monoclinic ZrMoWTiO8 [No. 6]; AM05; cell volume per atom: 11.5 Å^3/atom
Ga2AlSb3 [P3m1]; DFT (PBE); calculated direct band gap: 0.275 eV
trigonal NbMoS3Se [No. 156]; GFN1-xTB (tight binding); cell volume per atom: 17.4 Å^3/atom
Pt [Fm-3m]; MEAM (force field); cell volume per atom: 15.0 Å^3/atom [measured: volume 15.08 Å³/atom (diffraction)]
VW3CN3 [Cm]; PET-OMAD-S (machine-learned potential); formation energy: -0.39 eV per atom
tetragonal In2NP [No. 115]; DFT-LDA; cell volume per atom: 19.5 Å^3/atom
orthorhombic magnesium metasilicate [No. 60]; RPBE; calculated direct band gap: 5.213 eV [measured: MgSiO3 (enstatite, Pbca): band gap 8.8 eV (300 K, normal-incidence specular reflectance)]
rhombohedral ordered In0.4Sc0.6N [No. 166]; PET-OMAD-S (machine-learned potential); formation energy: -1.18 eV per atom
tetragonal Pb2CoHgO4 [No. 123]; HSEsol; calculated band gap: 0.00 eV
B27-titanium monoboride; PET-OMAD-S (machine-learned potential); formation energy: -0.89 eV per atom [measured: formation enthalpy -160 kJ/mol (298 K)]
rocksalt aluminium nitride, biaxial ε∥ = -1.5%, (110) plane; r2SCAN meta-GGA; cell volume per atom: 8.1 Å^3/atom [measured: unstrained AlN (P63mc): volume 10.43 Å³/atom (diffraction)]
trigonal InBAsSb [No. 156]; r2SCAN meta-GGA (remark: doubtful: the gap is so narrow that the bands may be inverted); electron effective mass: 0.08 mₑ
hexagonal Ca3VCAs2 [No. 187]; PW91; net magnetic moment μ: 0.32 μB/atom
tetragonal CaPd2As2 [No. 139], keeping the LaPd2As2 lattice; DFT (PBEsol); density of states N(E) averaged over approximately EF ± 0.2 eV: 0.415 states/eV per atom
LiCoPO4 [R-3]; rev-vdW-DF2; cell volume per atom: 11.8 Å^3/atom [measured: LiCoPO4 (Pnma): volume 10.17 Å³/atom (298 K, diffraction)]
orthorhombic TaCuAl [No. 38]; AM05; density of states N(E) averaged over approximately EF ± 0.4 eV: 0.575 states/eV per atom
trigonal ordered InSe0.75S0.25 [No. 156]; r2SCAN+D3(BJ); cell volume per atom: 28.9 Å^3/atom
hexagonal MoSSe [No. 187], biaxial ε∥ = -1.5%, (0001) plane; PBE+D3(BJ); calculated band gap: 0.78 eV [measured: MoSSe (P3m1): band gap 1.96 eV (film, 1 layer, 13 K, scanning tunnelling spectroscopy)]
layered lithium cobalt dioxide; PET-OMat-S (machine-learned potential); cell volume per atom: 8.1 Å^3/atom [measured: volume 8.04 Å³/atom (298 K, diffraction)]
gallium monoselenide, 2D sheet, -0.8% equibiaxial in-plane strain; DFT (PBEsol); ionization potential: 5.92 eV
Mo2ReS5Se, 2D sheet; DFT-LDA (remark: doubtful); density of states N(E) averaged over approximately EF ± 0.2 eV: 0.467 states/eV per atom
cubic ordered Sc0.25Ga0.75N [No. 221], biaxial ε∥ = +0.5%, (110) plane; GFN1-xTB (tight binding); softest optical mode frequency at q = 0 (negative if unstable): 101.5 1/cm
Zr5C2N3 [C2/m]; DFT (PBE); density of states N(E) averaged over approximately EF ± 0.2 eV: 0.255 states/eV per atom
trigonal PbHgS2 [No. 156]; DFT-LDA; formation energy: -0.29 eV per atom
FeMnNi [Fmm2], +1% uniaxial strain along [100]; MEAM (force field); E_strain: 0.314 meV atom⁻¹; uniaxial stress σ (positive in tension): 0.870 GPa
rhombohedral ordered AlP0.5As0.5 [No. 160]; DFT (PBEsol) (remark: without LO-TO splitting); maximum zone-center phonon frequency (no LO-TO splitting): 416 1/cm
tetragonal PbZnTe2 [No. 140], external pressure of 3 GPa; DFT (PBEsol); calculated band gap: 0.00 eV
rhombohedral scandium sesquiselenide [No. 166]; DFT-LDA; softest optical mode frequency at q = 0 (negative if unstable): 69.10 1/cm
rhombohedral CdZn6Se3Te4 [No. 160]; PET-OMat-S (machine-learned potential); formation energy: -0.53 eV per atom
hexagonal Mg2Ni [P6222], +2.4% biaxial strain in the (10-10) plane, other dimensions held; DFT (PBEsol); mean distance to the closest neighbouring atom: 2.649 Å; shortest Ni–neighbor distance in the first coordination shell: 2.588 Å; longest Ni–X distance (X = first-shell neighbor): 2.718 Å
2H-tungsten(IV) selenide, ε_[11-20] = +2%, uniaxial; PBE+D3(BJ); cell volume per atom: 20.1 Å^3/atom [measured: unstrained WSe2 (P63/mmc): volume 20.26 Å³/atom (diffraction)]
trigonal ordered Sn0.375Si0.625 [No. 156], keeping the Ge3Si5 lattice; r2SCAN+rVV10; density of states N(E) averaged over approximately EF ± 0.2 eV: 0.213 states/eV per atom